When cubic Be₄Se₃O (P-43m) is calculated with SOGGA11-X, the computed minimum vertical band gap is 4.506 eV.

We ran HSE06+D3 on monoclinic C₃BrN (P2₁/m) (external pressure of 3 GPa) and found that its computed minimum vertical band gap is 4.453 eV.

When cubic platinum diselenide (Fd-3m) (at the lattice parameters of PtS₂) is calculated with mBJ, the computed minimum vertical band gap is 0.939 eV.

We ran HISS on trigonal ordered In₀.₂₅Al₀.₇₅P₀.₇₅As₀.₂₅ (P3m1) (at the lattice parameters of InGa₃P₃As) and found that its computed minimum vertical band gap is 2.850 eV.

We ran sX-LDA on wurtzite aluminum arsenide and found that its computed minimum vertical band gap is 2.169 eV. Experimentally, AlAs (phase not stated) has a smallest direct gap of 3.13 eV (4 K).

When Ba2YO3F (P4/nmm) is calculated with DSH, the computed minimum vertical band gap is 6.672 eV.

We ran HISS+SOC on monoclinic As₄Te₅ (P2₁/m) and found that its computed minimum vertical band gap is 1.218 eV.

We ran DD-RSH-CAM on orthorhombic ordered Sc₀.₂₅Ga₀.₅Al₀.₂₅N (Amm2) (under uniaxial strain of +1.5% in the [100] direction, other dimensions fixed) and found that its computed minimum vertical band gap is 4.125 eV.

When Cu2ZnSnS3Se (P1) is calculated with r²SCAN+SOC, the computed minimum vertical band gap is 0.373 eV.

We ran HSE on ottemannite (Sn2S3) (Pnma) (+1% uniaxial strain along [010]) and found that its computed minimum vertical band gap is 1.653 eV, its E_strained − E_unstrained is 0.572 meV/atom and its uniaxial stress (tension positive) is 0.710 GPa.

We ran GGA-PBEsol on trigonal YHgO₆I (P312) and found that its computed minimum vertical band gap is 1.617 eV.

We ran evGW@r²SCAN on monoclinic SnPtS₂Se₂ (C2/m) and found that its computed minimum vertical band gap is 2.101 eV.

When tetragonal ordered BeGe₀.₅Si₀.₅P₂ (I-4) is calculated with GW (G0W0@r²SCAN), the computed minimum vertical band gap is 2.070 eV.

We ran GGA-PBEsol on MgZrN2 (R-3m) and found that its computed minimum vertical band gap is 2.021 eV.

We ran r²SCAN on cubic zinc telluride and found that its computed minimum vertical band gap is 1.789 eV. In experiments on it, the band gap is 2.26 eV.

We ran HSE on trigonal In₄Al₂P₃Sb₃ (P3m1) and found that its computed minimum vertical band gap is 0.170 eV.